{"formula": "ZnLa", "sg": "Pm-3m", "case": "on the lattice of MgLa", "xc": "r2SCAN meta-GGA", "elastic stiffness coefficient c44 [GPa]": 19.94, "isotropically averaged Drude plasma energy [eV]": 3.823, "(ρλ)_avg over directions [10⁻¹⁶ Ω m²]": 14.94, "Poisson's ratio from the Hill-averaged bulk and shear moduli": 0.182, "vL (polycrystal) [km s⁻¹]": 2.950, "transverse acoustic velocity vT in polycrystalline form [km s⁻¹]": 1.840}
{"formula": "wurtzite ZnO", "sg": "P6_3mc, hexagonal", "case": "under 12 GPa", "xc": "PET-OMAD-S (machine-learned potential)", "elastic stiffness coefficient c44 [GPa]": 22.94, "Poisson's ratio from the Hill-averaged bulk and shear moduli": 0.434, "vL (polycrystal) [km s⁻¹]": 6.134, "transverse acoustic velocity vT in polycrystalline form [km s⁻¹]": 2.091, "θD^el [K]": 318.4, "experiment": "ZnO (P63mc) at ambient pressure: Poisson's ratio = 0.345 (isotropic average of measured elastic constants), longitudinal speed of sound = 5.96 km/s (Voigt-Reuss-Hill average of measured elastic constants), transverse speed of sound = 2.86 km/s (298 K); ZnO (hexagonal, P63mc) at ambient pressure: C44 = 42.5 GPa (single crystal, 293 K); ZnO (wurtzite, P63mc) at ambient pressure: Debye temperature = 400 K (300 K)"}